DFT results

crystal, symmetry, theory, average volume per atom [Å³/atom], lab value
monoclinic NaCuFe2Se3S, Cm, r2SCAN, 24.0, -
LiTl2CuTe2, Pmn21, r²SCAN+rVV10, 25.3, -
K2Ni2PtO6, R3, r2SCAN, 13.0, -
monoclinic Zr8N5, Pm, r2SCAN, 14.9, -
tetragonal TaReN, P4/nmm, r2SCAN, 12.1, -
triclinic KLiS2O7, P1, r2SCAN, 15.3, -
orthorhombic MgAsP, Pna2_1, r2SCAN, 24.9, -
tetragonal Rb2FeF6, I4/mmm, HSE06, 17.7, -
tetragonal LuMnC, P4_2/mmc, PBE, 15.0, -
AgVF4, I41md, r²SCAN+rVV10, 13.7, -
tetragonal RbCuO, I4/mmm, r²SCAN+rVV10, 21.2, volume 22.04 Å³/atom (diffraction)
orthorhombic Na2SiSe3, Cmc2_1, r2SCAN, 27.8, -
RbGdMnF6, P-3, PBE, 15.1, -
orthorhombic Na2Pd3Se4, Fmmm, r2SCAN, 25.4, -
monoclinic TlInSe2, Cm, rev-vdW-DF2, 30.8, TlInSe2 (I4/mcm): volume 27.77 Å³/atom (diffraction)
CuNiF4, I41md, r²SCAN+U, 11.1, -
orthorhombic Ti2O3F2, Cmmm, r²SCAN+rVV10, 12.6, -
hexagonal Ru3Pd, P6_3/mmc, r2SCAN, 13.9, -
double perovskite NaBa2ReO6, -, r2SCAN, 14.3, volume 14.18 Å³/atom (diffraction)
tetragonal NdIrAsH, P4/nmm, r2SCAN, 16.2, -
cubic RbPaF6, Fm-3m, r2SCAN, 29.6, RbPaF6 (Cmme): volume 17.73 Å³/atom (diffraction)
monoclinic Tl3YF6, P2_1/c, r2SCAN, 20.4, -
monoclinic H6Si2O, P2_1, r²SCAN+D3, 11.5, H6Si2O (P212121): volume 13.08 Å³/atom (diffraction)
Y3Mn5O12, Pm, r2SCAN, 11.8, -